alpha-cristobalite AlPO4
functional: PBEsol
cell volume per atom: 15.3 A^3/atom
measured: AlPO4 (P3121): volume 12.86 Å³/atom (diffraction)